Calculated properties

Task: estimate the PET-MAD-S 1.6 (machine-learned potential) result for tetragonal ordered RaSrSi0.5Ge0.5 (#115).
Answer: C44 8.76 GPa, VRH Poisson's ratio 0.294, polycrystalline longitudinal sound velocity 3.127 km s⁻¹, speed of sound (shear waves, polycrystal) 1.690 km s⁻¹ and Debye temperature derived from elastic moduli 162.3 K

Task: estimate the MACE-MPA-0 (machine-learned potential) result for orthorhombic IrRh2Co2Cu3 (#69).
Answer: incompressibility 194 GPa

Task: estimate the GGA-PBEsol result for tetragonal Ti4CoCu8Al3 (#123) (under an applied pressure of 12 GPa).
Answer: volume 12.2 Å³ per atom

Task: estimate the PBEsol+DMFT result for cubic Laves phase YCo2 (+1.6% (111) biaxial strain, out-of-plane dimension fixed).
Answer: largest long-lived d-shell local moment in the paramagnetic state 0.397 μB, highest instantaneous on-site magnetic moment of the d electrons 1.501 μB and quasiparticle mass renormalization 1.683

Task: estimate the r²SCAN result for orthorhombic Ag2HgGeS4 (#31) (keeping the Ag2HgGeSe4 lattice).
Answer: median of the optical transition energies 4.212 eV

Q: What does r²SCAN give for orthorhombic TaNb2SiGe (#26)?
A: The lattice constant a is 3.524 angstrom, the unit-cell edge length b is 13.55 angstrom, the c-axis length is 6.775 angstrom, the theoretical density is 9.597 g/cm³ and the average distance from each atom to its closest neighbor is 2.564 angstrom.

Task: estimate the r²SCAN result for tetragonal Au2AgSb (#123) (keeping the Pd2AgSb lattice).
Answer: C44 54.40 GPa

Q: What does r²SCAN give for rhombohedral Sr3Ga2O6 (#167)?
A: The Hill shear modulus is 28.68 GPa, the Young's modulus (Voigt–Reuss–Hill average) is 76.35 GPa, the C11 is 149.2 GPa, the C12 is 86.20 GPa and the C13 is 35.40 GPa.

Task: estimate the PET-OMat-S (machine-learned potential) result for Nb8Mn (I4/mmm).
Answer: Hill shear modulus 21.49 GPa, Young's modulus (Voigt–Reuss–Hill average) 61.97 GPa, C11 246.8 GPa, C12 135.8 GPa, C13 142.0 GPa and C33 265.4 GPa

Task: estimate the GGA-PBEsol result for tetragonal PdCu2Si (#119).
Answer: volume 12.4 Å³ per atom

Task: estimate the vdW-DF3-opt1 result for monoclinic Hf2Al2C3 (#12) (remark: doubtful: it includes the strain energy of another functional's geometry).
Answer: formation energy from the elements -0.45 eV per atom

Task: estimate the MS-PBEl result for WNi5PtCu5 (Cm) (at 10 GPa).
Answer: electronic density of states near the Fermi level (within about 0.4 eV) 0.585 states/eV per atom

Task: estimate the mBEEF result for rhombohedral SrCaIr3Rh (#166) (R-3m configuration, 75% heteroatomic pairs).
Answer: electronic density of states near the Fermi level (within about 0.4 eV) 0.977 states/eV per atom

Task: estimate the HSE06 result for cubic ordered Mg0.75Hg0.25S (#215).
Answer: calculated E_g (direct) 3.009 eV and hole effective mass m_h* harmonically averaged over directions 0.567 m0

Q: What does r²SCAN+D3(BJ) give for trigonal ordered Ga0.875Al0.125Te0.25Se0.75 (#156) (uniaxial strain ε = +2% along [1-100])?
A: The calculated band gap is 0.97 eV.

Q: What does LDA+SOC give for 1T-TaS2?
A: The electronic density of states near the Fermi level (within about 0.4 eV) is 0.433 states/eV per atom and the energy relative to the Fmm2 phase is 15.97 meV/atom.

Q: What does r²SCAN give for delafossite AgAlO2 (R-3m) (-0.75% uniaxial strain along [11-20])?
A: The volume is 10.9 Å³ per atom.
Experiment gives unstrained AgAlO2 (P63/mmc) a volume of 11.09 Å³/atom (diffraction).

Task: estimate the HSE06 result for tetragonal ordered Sr0.5Ca0.5F2 (#123) (biaxially strained by -3% in the (001) plane).
Answer: lattice constant a 3.862 angstrom, c-axis length 17.32 angstrom, theoretical density 3.927 g/cm³, average distance from each atom to its closest neighbor 2.402 angstrom, shortest bond length from Sr to its first coordination sphere 2.456 angstrom and maximum first-shell bond length around strontium 2.458 angstrom

Q: What does HSE06+D3 give for triclinic W2MoSe3STe2 (#1) (Cm configuration, 17% heteroatomic pairs)?
A: The lattice constant a is 17.18 angstrom, the unit-cell edge length b is 3.322 angstrom, the c-axis length is 7.071 angstrom, the theoretical density is 8.425 g/cm³ and the average distance from each atom to its closest neighbor is 2.510 angstrom.

Task: estimate the PET-OMAD-S (machine-learned potential) result for monoclinic SnSi6CGe6 (#8).
Answer: formation energy from the elements 0.13 eV per atom

Q: What does GGA-PBEsol give for CuNiSbS3 (P212121) (remark: doubtful: the gap is so narrow that the bands may be inverted)?
A: The hole effective mass m_h* harmonically averaged over directions is 0.571 m0.

Task: estimate the r²SCAN result for monoclinic Sr2Mo3O8 (#12).
Answer: electronic density of states near the Fermi level (within about 0.4 eV) 0.165 states/eV per atom

Q: What does r²SCAN give for rhombohedral AgLuTe2 (#166)?
A: The calculated E_g (direct) is 2.050 eV.

Task: estimate the WC result for RuRh2In3 (I4/mmm) (+2.25% biaxial strain in the (001) plane).
Answer: electronic density of states near the Fermi level (within about 0.4 eV) 0.389 states/eV per atom